DFT results

crystal & space group & system & measured & method & remark & volume [Å³/atom] \\
\hline
UNiBi$_2$ & #129 & - & - & PET-OMat-S (machine-learned potential) & not the ground state & 23.8 \\
trinickel disulphide (Ni$_3$S$_2$) & #63 & - & Ni3S2 (R32): volume 13.60 Å³/atom (diffraction) & PET-OMAD-S (machine-learned potential) & - & 11.7 \\
C$_{16}$H$_{22}$Br$_6$F$_2$N$_2$Sn & #2 & - & volume 12.91 Å³/atom (296 K, diffraction) & rVV10 & - & 12.3 \\
Mo$_3$Ru$_4$Zn & #166 & - & - & r2SCAN+SOC & - & 14.4 \\
V$_5$Pd & #123 & - & - & r2SCAN & - & 13.6 \\
Fe$_2$PtAl$_3$ & #123 & +2% [100] uniaxial strain & - & r2SCAN & - & 12.4 \\
YLuTa2O8 & I-4 & - & - & r2SCAN & - & 12.1 \\
V3WCo2Ge3 & Amm2 & - & - & r2SCAN & - & 13.4 \\
RhAu4 & Immm & - & - & r2SCAN+rVV10 & - & 16.5 \\
Fe3Zn & R-3m & no spin & - & r2SCAN & - & 10.7 \\
GaAl$_3$P$_3$Sb & #160 & - & - & HISS+SOC & - & 22.2 \\
Co$_3$Pt$_2$PdNi$_2$ & #47 & +1.2% [001] uniaxial strain & - & MACE-MPA-0 (machine-learned potential) & - & 12.9 \\
potassium hydride (KH) & #225 & - & volume 23.15 Å³/atom (diffraction) & PBEsol & - & 22.0 \\
RhCoNi$_2$Cu$_2$ & #8 & - & - & MACE-MPA-0 (machine-learned potential) & - & 12.0 \\
NaCuCdS2 & P3m1 & at 6 GPa & - & r2SCAN+rVV10 & - & 17.9 \\
TaFe$_6$Ga & #123 & +3% [001] uniaxial strain & - & PBEsol & - & 12.1 \\